DFT results

Compound	Symmetry	Theory	Remark	Heat of formation [eV per atom]	experiment
LaDyAl2O6	R32	SevenNet-0 (machine-learned potential)	-	-3.33	-
Zn4InAlO7	P6_3/mmc	PBEsol	doubtful: it includes the strain energy of another functional's geometry	-1.83	-
Na6CSe	P-6m2	PBEsol	-	0.15	-
Cr2HfAlN4	P2/m	PET-OMat-S (machine-learned potential)	-	-0.96	-
AuAlO3	C2/c	SCAN	doubtful: it includes the strain energy of another functional's geometry	-1.59	-
Pt2VPdGe2Si2	Pm	AM05	doubtful: it includes the strain energy of another functional's geometry	-0.45	-
LaBiAl2O6	R3	PBE	-	-2.64	-
MgBe2N2	P-3m1	PET-MAD-S 1.6 (machine-learned potential)	-	-1.23	-
fluorite IrO2	Fm-3m	LDA	-	-0.78	IrO2 (tetragonal, P42/mnm): formation enthalpy -242 kJ/mol
NiV2O6	C2/m	PBEsol	-	-2.00	-
Hg2CuTi-type Ti2CoSi	-	r²SCAN	doubtful: it includes the strain energy of another functional's geometry	-0.39	-
ordered Zr0.5Ti0.5O2	Pmc2_1	PBEsol	-	-3.20	ZrTiO4 (Pbcn): formation enthalpy -2024.1 kJ/mol (298 K)
ordered In0.8Ga0.2P0.6Sb0.4	R3m	PBEsol	-	-0.08	-
Hf3WO8	Amm2	LDA	doubtful: it includes the strain energy of another functional's geometry	-3.46	-
W3Co2Ni	P-3m1	vdW-DF-cx	doubtful: it includes the strain energy of another functional's geometry	0.05	-
Mg3S2Se	P3m1	LDA	-	-1.42	-
Sr3In3Si2TaO14	P321	SevenNet-l3i5+D3(BJ) (machine-learned potential)	-	-2.59	-
rock-salt GaSb	-	r²SCAN	doubtful: it includes the strain energy of another functional's geometry	0.07	GaSb (F-43m): formation enthalpy -42 kJ/mol (298 K, thermochemical tables)
SbVS4	P3m1	PBE+D3(BJ)	-	-0.50	-
ordered In0.5Ga0.5P0.5Sb0.5	Pmm2	PBE	-	-0.16	-
GeSb2Te4	I-4m2	r²SCAN	-	0.01	GeSb2Te4 (phase not stated): formation enthalpy -92 kJ/mol
YPd3N2I2	Cc	vdW-DF-C09	doubtful: it includes the strain energy of another functional's geometry	-0.40	-
MnFe2Ni	P4mm	LDA	doubtful: it includes the strain energy of another functional's geometry	0.03	-
ordered Sn0.5Ge0.5SSe	P2/m	PBE+D3(BJ)	-	-0.33	-
ordered Hf0.25Ti0.75Si	Pmmm	PET-OMAD-S (machine-learned potential)	-	-0.58	-
CuAl5	P4/mmm	MACE-MPA-0 (machine-learned potential)	-	-0.06	-
ordered Sn0.5Si0.5O2	P2	PBE	doubtful: it includes the strain energy of another functional's geometry	-2.04	-
CdVCrO4	Cmcm	PBE+U	-	-1.89	-
ZrAuPb2	P4/nmm	PET-MAD-S 1.6 (machine-learned potential)	-	-0.19	-
ZrRu6Si6	P6/mmm	PBEsol	-	-0.47	-
ZnSn3O4	P4mm	revPBE	doubtful: it includes the strain energy of another functional's geometry	-1.07	-
ordered TlGaSe1.5Te0.5	P3m1	r2SCAN+D4	doubtful: it includes the strain energy of another functional's geometry	-0.36	-